First-principles data

Formula; Symmetry; Case; measured; Functional; Remark; Result
rhombohedral In2Al5P3Sb4; R3m; -; -; PET-OMat-S (machine-learned potential); -; bulk modulus K 52 GPa
tetragonal BaCu2As2; P4/nmm; -; -; r2SCAN; -; formation energy from the elements -0.61 eV per atom
Mg3BN3; P4/mmm; -; -; HSE06; -; "onset energy of strong light absorption (abs. coeff. 10/μm) 4.630 eV; 589 nm reflectivity 12.52 %; refractive index n (λ = 589 nm) 2.094; absorption index k at 589 nm 0.038; refractive index n (λ = 193 nm) 2.271; absorption index k at 193 nm 0.488"
monoclinic C2N2O6S2; C2/c; at p = 1.5 GPa; -; HSE06+D3(BJ); -; min. optical phonon freq. at Γ (imag. as negative) 58.80 cm-1
triclinic C8H6N2O2Se4; P-1; -; -; optB88-vdW; doubtful; me* 0.63 m₀
triclinic C14H14N4O4; P-1; +4.5% biaxial strain in (100), no Poisson relaxation; -; rVV10; -; theoretical band gap 1.67 eV
cubic Ag7Cd; Fm-3m; -; -; N12-SX; -; mean density of states in a window of roughly ±0.2 eV centred on EF 0.245 states/eV per atom
tetragonal germanium(IV) sulfide (GeS2); P4_2/nmc; at p = 2 GPa; GeS2 (I-42d) at ambient pressure: volume 22.88 Å³/atom (diffraction); PET-MAD-S 1.6+D3(BJ) (machine-learned potential); -; atomic volume 21.0 Å³/atom
orthorhombic Ti5Si; Cmmm; at p = 5 GPa; -; PET-MAD-S 1.6 (machine-learned potential); -; atomic volume 15.3 Å³/atom
monoclinic NiTaNb2W4; C2/m; -; -; WC; -; mean density of states in a window of roughly ±0.2 eV centred on EF 0.826 states/eV per atom
tetragonal LaW2SiGeC; P4mm; -; -; HISS; -; mean density of states in a window of roughly ±0.2 eV centred on EF 0.242 states/eV per atom
monoclinic Pb6STe5; C2/m; (010) plane strained biaxially by -2%; -; r2SCAN; -; atomic volume 32.5 Å³/atom
monoclinic Ga4Se4TeS; C2/m; -; -; r2SCAN+rVV10; -; formation energy from the elements -0.48 eV per atom
orthorhombic BiInSb2Te6; Imm2; +2.4% shear, axes [001] and [010]; -; PET-OMat-S (machine-learned potential); -; "energy difference ΔE with respect to the unstrained lattice -0.116 meV per atom; shear stress 0.004 GPa"
trigonal ZrSeTe; P3m1; -; -; MGGAC; -; mean density of states in a window of roughly ±0.2 eV centred on EF 0.158 states/eV per atom
tetragonal SrVMnP2; I-4m2; -; -; SCAN+rVV10; doubtful; net magnetic moment μ 0.36 Bohr magnetons per atom
La2Sn2O7; Fd-3m; -2% uniaxial strain along [001]; -; PBEsol; -; me* 0.35 m₀
hexagonal UAgGa; P6_3/mmc; -; -; PBEsol; -; net magnetic moment μ 0.94 Bohr magnetons per atom
rhombohedral Zn7S5SeTe; R3m; +0.5% uniaxial deformation along [0001]; -; HSE06; -; "a-axis length 3.931 Å; unit cell dimension c 68.05 Å; mass per unit volume 4.511 g cm⁻³; average nearest-neighbor distance ⟨dNN⟩ 2.381 Å; shortest S–neighbor distance in the first coordination shell 2.339 Å; longest S bond length in the first coordination shell 2.389 Å"
HfRh2P2; P-3m1; -; -; LDA; -; mean density of states in a window of roughly ±0.2 eV centred on EF 0.496 states/eV per atom
pyrochlore yttrium ruthenate; -; (001) plane strained biaxially by -1%; unstrained Y2Ru2O7 (cubic pyrochlore, Fd-3m): ordered moment 1.36 μB (for Ru, neutron powder diffraction); optPBE-vdW; -; "mean density of states in a window of roughly ±0.4 eV centred on EF 0.735 states/eV per atom; spin polarization ratio near the Fermi energy -13.70 %; max. atomic spin moment ms 0.328 Bohr magnetons"
rhombohedral Pd2NiSn4; R-3m; +4.5% axial strain along [1-100] at fixed cross-section; -; HISS; -; "mean density of states in a window of roughly ±0.2 eV centred on EF 0.286 states/eV per atom; energy difference ΔE with respect to the unstrained lattice 17.56 meV per atom; uniaxial tensile stress (negative in compression) 5.984 GPa"
orthorhombic CaTaNO2; Imma; -; -; HSE06; -; me* 0.30 m₀
orthorhombic VNiSi; Pnma; +2.4% axial strain along [001] at fixed cross-section; -; r2SCAN; -; "average nearest-neighbor distance ⟨dNN⟩ 2.352 Å; shortest Si–neighbor distance in the first coordination shell 2.270 Å; longest Si bond length in the first coordination shell 2.566 Å"
trigonal ZrTaSiSn; P3m1; -; -; PET-MAD-S 1.6 (machine-learned potential); -; formation energy from the elements -0.36 eV per atom
inverse Heusler Fe2CoGe; -; (110) plane strained biaxially by +1%; -; PBEsol; -; "mean density of states in a window of roughly ±0.2 eV centred on EF 0.495 states/eV per atom; average band velocity magnitude at EF 3.695 10⁵ m/s; spin polarization ratio near the Fermi energy 25.36 %; max. atomic spin moment ms 2.632 Bohr magnetons; magnetocrystalline anisotropy K per atom (K > 0 for an easy axis) -0.006 meV per atom; magnetocrystalline anisotropy energy density (positive for an easy axis) -0.088 MJ/m³"
PbGeSi; P-3m1; on the lattice of SnGeSi; -; MS2; -; mean density of states in a window of roughly ±0.2 eV centred on EF 0.366 states/eV per atom
rock-salt SrO; Fm-3m; +3% biaxial strain in the (110) plane; unstrained SrO (Fm-3m): electron mass 0.77 m_e (polaron, Hall mobility); optB86b-vdW; -; me* 0.52 m₀
trigonal KAgPtF6; P312; -; -; PET-MAD-S 1.6 (machine-learned potential); -; atomic volume 18.0 Å³/atom
Sr3HfTiO7; I4mm; +2.25% biaxial strain in the (110) plane; -; r2SCAN; -; atomic volume 14.3 Å³/atom
hexagonal MnOs6Ga; P-6m2; -; -; optB88-vdW; doubtful: it includes the strain energy of another functional's geometry; formation energy from the elements 0.20 eV per atom
Mo3Ru4Ti; I4/mmm; -; -; PBEsol; -; min. optical phonon freq. at Γ (imag. as negative) 95.25 cm-1